Q: What does GFN1-xTB (tight binding) give for In6NP4As (space group P3m1)?
A: The volume is 25.2 Å³/atom.

Q: What does PET-MAD-S 1.6 (machine-learned potential) give for the thallium lead bromide Tl2PbBr4 (space group C2/m, no. 12)?
A: The volume is 36.6 Å³/atom.

Q: What does PBEsol give for UCo2Ge2 (space group I4/mmm)?
A: The volume is 15.1 Å³/atom.
Measurements on it find a volume of 15.81 Å³/atom (diffraction).

Task: estimate the PBEsol result for the strontium yttrium gold sulfide SrYAuS3 (space group C2/m, no. 12).
Answer: volume 22.3 Å³/atom

Q: What does HSE06 give for intermetallic ScTa2Ga4 (space group I4/mmm, no. 139) (under biaxial strain of -0.75% in the (001) plane)?
A: The volume is 17.0 Å³/atom.

Task: estimate the PET-OMat-S (machine-learned potential) result for La2RhPdB2N2 (space group C222).
Answer: volume 14.4 Å³/atom

Q: What does r2SCAN+D3(BJ) give for Ga2SeS (space group P2_1/m, no. 11)?
A: The volume is 23.1 Å³/atom.

Task: estimate the PBEsol result for intermetallic ZrPdAuIn (space group F-43m, no. 216) (under biaxial strain of +1% in the (111) plane).
Answer: volume 18.4 Å³/atom